DFT results

DFT-r2SCAN run on LuAlHfO5 in Amm2, #38, at p = 6 GPa finished: a = 10.30 Å, unit cell dimension b = 3.807 Å, unit cell dimension c = 10.23 Å, density ρ = 7.620 g cm⁻³, mean nearest-neighbor separation = 1.958 Å, minimum first-shell distance around O = 1.829 Å
PBE+D3(BJ) run on ordered WS1.25Se0.75 in Cm, #8, ordered Cm structure with 35% unlike-atom pairs finished: energy relative to the Cm ordering with 50% unlike pairs = 5.740 meV per atom
DFT-r2SCAN run on shandite-type Co3Sn2S2 finished: net magnetic moment μ = 0.14 μB/atom [measured: saturation moment per atom = 0.1243 μB (powder, magnetisation)]
DFT-PBE run on KIn2CSb in P4mm, #99, biaxially strained by +1.5% in the (001) plane finished: V/N = 29.6 Å3/atom
DFT-PBEsol run on LuRbTe2 in I4/mcm, #140 finished: direction-averaged hole mass m_h (harmonic mean) = 0.918 mₑ
DFT-PBE run on Zr2InS3 in P-3m1, #164, at p = 0.5 GPa finished: mean density of states in a window of roughly ±0.2 eV centred on E_F = 0.473 states/eV per atom
DFT-PBE run on Ca2ZrRuO6 in C2/m finished: density ρ = 4.881 g cm⁻³, mean nearest-neighbor separation = 2.082 Å, a = 9.621 Å, unit cell dimension b = 5.653 Å, unit cell dimension c = 5.623 Å, β (conventional cell) = 124.9 °
PBE+D3(BJ) run on HfS2 (hafnium disulfide) in P-3m1, #164, in the unit cell of HfSe2 finished: bulk modulus K = 18 GPa [measured: unstrained HfS2 (P-3m1): bulk modulus = 31.9 GPa]
DFT-PBEsol run on Sr2ZrPbO6 in Fm-3m, #225 (remark: doubtful) finished: direction-averaged hole mass m_h (harmonic mean) = 1.253 mₑ
PBE+D3(BJ) run on HfCl4 in P2/c (remark: doubtful) finished: direction-averaged hole mass m_h (harmonic mean) = 1.782 mₑ
PBE+D3(BJ) run on WMoSTe2Se in Pmn21, #31, biaxially strained by +2.4% in the (010) plane finished: direction-averaged hole mass m_h (harmonic mean) = 0.920 mₑ, E(ε) − E(0) = 13.97 meV per atom, direction-averaged in-plane stress σ_ip (positive for tension) = 4.360 GPa
MACE-MPA-0 (machine-learned potential) run on CuAlTe2 (copper aluminum ditelluride) in P3m1, #156, at p = 2 GPa (remark: without LO-TO splitting) finished: highest optical phonon frequency at Γ = 343 cm⁻¹